Simulation summary

UPdAs2 [P4/nmm] was studied in PET-OMat-S (machine-learned potential), where its volume equals 19 Å³ per atom. Within r²SCAN, SrAg2Te2 [I4/mmm] is found to have a hole mass (harmonic mean over directions) of 0.446 m_e, a shear modulus (Hill average) of 13.64 GPa, a Young's modulus (Hill average) of 37.21 GPa, an energy relative to the P-3m1 structure of 66.61 meV/atom and a Poisson's ratio (Hill average) of 0.364. Within r²SCAN, Sr2AgO2Cl [R-3m] is found to have a volume of 22 Å³ per atom. Within r²SCAN, Ga₂CuPdCa [I-4m2, #119] (at p = 2.5 GPa) (remark: doubtful) is found to have a lattice constant a of 4.233 Å and a lattice constant c of 9.986 Å. Within LDA, ordered Ti₂Sn₀.₅Si₀.₅C [P-6m2, #187] ([11-20] axis strained uniaxially by -0.5%) is found to have a density of states within about 0.2 eV of the Fermi level of 0.413 states/eV per atom. Within r2SCAN+D3(BJ), C₈H₅ClN₄ [P-1, #2] ((001)-plane biaxial strain: +0.5%) is found to have a lattice constant a of 3.709 Å, a lattice constant b of 9.924 Å, a lattice constant c of 11.23 Å, a density of 1.605 g/cm³, a mean distance to the nearest neighbour of 1.219 Å and a shortest distance from C to its first shell of neighbours of 1.081 Å. Experiment gives C8H5ClN4 (P-1) a = 3.755, b = 10.098, c = 11.314 Å (187 K, X-ray diffraction, on the paper's own axes). SnInNiPd [P4mm, #99] was studied in r²SCAN, where its density of states within about 0.2 eV of the Fermi level equals 0.362 states/eV per atom and its mean Fermi velocity equals 6.892 10⁵ m/s. BiSr₅PO₂ [Cm, #8] was studied in r²SCAN, where its volume equals 28 Å³ per atom. Within PBEsol, Ni₃Mn₂CoMo₆ [P4mm, #99] is found to have a calculated band gap of 0.0 eV. BiLuC₃N₆ [R3, #146] ((0001)-plane biaxial strain: +1%) was studied in HSE06 (remark: doubtful), where its hole mass (harmonic mean over directions) equals 2.461 m_e. Within rMS-RPBEl, ordered SrPdSi₀.₅Ge₂.₅ [Amm2, #38] (remark: doubtful: it includes the strain energy of another functional's geometry) is found to have an energy of formation of -0.6 eV per atom. Mo₂Ti₃ [R-3m, #166] was studied in PBEsol, where its energy of formation equals -0.1 eV per atom.